ZnPd3Ag2 in P4/mmm was studied in DFT (r2SCAN) (remark: without LO-TO splitting), where its highest-frequency Γ mode without LO–TO splitting equals 217 cm⁻¹.
Experiment gives unstrained InSe (P63/mmc) a highest zone-centre phonon of 226.7 cm⁻¹ (single crystal, Raman). beta-indium monoselenide in P63/mmc (-1% uniaxial strain along [11-20]) was studied in DFT (LDA) (remark: without LO-TO splitting), where its highest-frequency Γ mode without LO–TO splitting equals 233 cm⁻¹.
Within DFT (r2SCAN), Cs2ZnF5 in P4/mmm (-2% biaxial strain in the (001) plane) (remark: without LO-TO splitting) is found to have a highest-frequency Γ mode without LO–TO splitting of 483 cm⁻¹.
Within hybrid DFT (HSE06), AlGe2Sb in I-42d (+0.8% biaxial strain in the (001) plane) (remark: without LO-TO splitting) is found to have a highest-frequency Γ mode without LO–TO splitting of 366 cm⁻¹.
Ca2SF2 in P-3m1 (+1.5% shear strain between [0001] and [1-100]) was studied in DFT-PBEsol (remark: without LO-TO splitting), where its highest-frequency Γ mode without LO–TO splitting equals 326 cm⁻¹.
Within DFT-PBEsol, GaAl3P2As2 in Amm2 (-1.6% uniaxial strain along [100]) (remark: without LO-TO splitting) is found to have a highest-frequency Γ mode without LO–TO splitting of 421 cm⁻¹.
ordered In0.5Al0.5Se in C2/m (on the lattice of InAlS2) was studied in DFT-PBEsol (remark: without LO-TO splitting), where its highest-frequency Γ mode without LO–TO splitting equals 474 cm⁻¹.
KInO2 in P-3m1 was studied in DFT-PBEsol (remark: without LO-TO splitting), where its highest-frequency Γ mode without LO–TO splitting equals 466 cm⁻¹.
AgCu in P6/mmm was studied in optB86b-vdW (remark: without LO-TO splitting), where its highest-frequency Γ mode without LO–TO splitting equals 246 cm⁻¹.
AsS2 in C2/m was studied in HSE06+D3(BJ) (remark: without LO-TO splitting), where its highest-frequency Γ mode without LO–TO splitting equals 516 cm⁻¹.
Within GFN1-xTB (tight binding), WGe5C6 in C222 (at 12 GPa) (remark: without LO-TO splitting) is found to have a highest-frequency Γ mode without LO–TO splitting of 756 cm⁻¹.
Within SOGGA, B20 RuGe in P213 (-3% uniaxial strain along [001], other dimensions held) (remark: without LO-TO splitting) is found to have a highest-frequency Γ mode without LO–TO splitting of 321 cm⁻¹.
Within MACE-MPA-0 (machine-learned potential), AgTmSe2 in P-421m (remark: without LO-TO splitting) is found to have a highest-frequency Γ mode without LO–TO splitting of 184 cm⁻¹.
Within PET-OMat-S (machine-learned potential), Au2Pd3La in P6/mmm (remark: without LO-TO splitting) is found to have a highest-frequency Γ mode without LO–TO splitting of 229 cm⁻¹.
Within DFT-PBEsol, NiZrAs in P63/mmc (remark: without LO-TO splitting) is found to have a highest-frequency Γ mode without LO–TO splitting of 339 cm⁻¹.
RhLa2Te in R-3m was studied in PET-OMat-S (machine-learned potential) (remark: without LO-TO splitting), where its highest-frequency Γ mode without LO–TO splitting equals 138 cm⁻¹.